First-principles data

| Compound | Symmetry | Case | Theory | Remark | Volume [Å³ per atom] | lab value |
|---|---|---|---|---|---|---|
| bütschliite K$_{2}$CaC$_{2}$O$_{6}$ | - | +1.5% uniaxial strain along [1-100] | MACE-MPA-0+D3(BJ) (machine-learned potential) | - | 14 | unstrained K2CaC2O6 (R-3m): volume = 13.83 Å³/atom (diffraction) |
| Tm$_{2}$CoAl$_{2}$Ge$_{4}$ | Cmce | - | PBE | - | 18 | - |
| ordered FeSe$_{0.5}$Te$_{0.5}$ | Pmmn | -1.6% uniaxial strain along [001] | SevenNet-0 (machine-learned potential) | doubtful: it relaxed to a cell whose proportions differ from the given one's by over 8% | 17 | - |
| ordered ZnS$_{0.6}$Se$_{0.4}$ | R3m | at 3 GPa | r2SCAN+D3(BJ)-ATM | - | 20 | - |
| ordered Cd$_{0.5}$Zn$_{0.5}$S | P3m1 | +2.4% biaxial strain in the (0001) plane | PBEsol | - | 23 | - |
| InBNSb | P3m1 | -1.2% biaxial strain in the (0001) plane | PET-MAD-S 1.6 (machine-learned potential) | - | 17 | - |
| ZrSi$_{2}$O$_{6}$ | C222 | at 2 GPa | PBEsol | - | 17 | - |
| TaNiAl$_{2}$ | I4/mmm | at 6 GPa | PBEsol | - | 14 | - |
| TiMnO$_{4}$ | Cmmm | - | PBE | - | 10 | - |
| ZrCl4 | P2/c | -0.75% biaxial strain in the (010) plane | PBE+D3(BJ) | - | 27 | unstrained ZrCl4 (P2/c): volume = 27.82 Å³/atom (diffraction) |
| CdHg3Zn2O6 | P3m1 | at 9 GPa | PET-MAD-S 1.6 (machine-learned potential) | - | 14 | - |
| HfV$_{2}$N$_{3}$ | P-3m1 | - | PBEsol | - | 9 | - |
| RhCo$_{3}$ | Cmmm | - | PBE | - | 12 | - |
| Mo$_{3}$SnS$_{8}$ | Pmm2 | +2.4% biaxial strain in the (010) plane | PBE+D3(BJ) | - | 19 | - |
| Ca$_{2}$P | R-3m | - | PBE+D3(BJ) | - | 33 | - |
| Ta$_{5}$TiC$_{3}$Si$_{3}$ | Cm | - | PET-OMAD-S (machine-learned potential) | - | 14 | - |
| LaIrGe$_{3}$ | I4mm | at 4 GPa | PBE | - | 20 | - |
| Bi$_{2}$GaInS$_{6}$ | P-6m2 | - | PBEsol | - | 24 | - |
| Li3LaBi2 | P-3m1 | +1% biaxial strain in the (0001) plane | RPBE | - | 26 | unstrained Li3LaBi2 (P-3m1): volume = 24.06 Å³/atom (200 K, diffraction) |
| Fe4NiMgO8 | R3m | - | PBE | - | 11 | - |
| CuPt-ordered In$_{0.5}$Al$_{0.5}$P | - | -3% biaxial strain in the (0001) plane | GFN1-xTB (tight binding) | - | 23 | - |
| Sr$_{2}$HfTiO$_{6}$ | P4/mmm | at 8 GPa | PBEsol | - | 12 | - |
| Mg$_{3}$ScAg$_{4}$ | P4/mmm | P4/mmm order with 50% unlike pairs | PBE | - | 19 | - |
| CaNiCl5 | C2/c | - | PBEsol | - | 22 | - |
| carbon dioxide (CO$_{2}$) | Ima2 | - | PBEsol | - | 9 | CO2 (Pa-3): volume = 14.82 Å³/atom (150 K, diffraction) |
| PbAl2HfO6 | Imm2 | -1% biaxial strain in the (010) plane | PBE | - | 11 | - |
| TaAsBr | R3m | at 1 GPa | optB88-vdW | - | 22 | - |
| tetrataenite (NiFe) | - | at 3 GPa | PBE | - | 11 | NiFe (P4/mmm) at ambient pressure: volume = 11.49 Å³/atom (diffraction) |
| ScAl3N4 | Pmm2 | - | PET-MAD-S 1.6 (machine-learned potential) | - | 11 | - |
| Ba2TiZrO6 | P4/mmm | - | r²SCAN | - | 14 | - |
| Bi$_{2}$ScFeO$_{6}$ | R3 | +3% biaxial strain in the (11-20) plane | PET-OMat-S (machine-learned potential) | - | 14 | - |
| Pd4GeSi3 | R3 | - | PET-OMat-S (machine-learned potential) | - | 15 | - |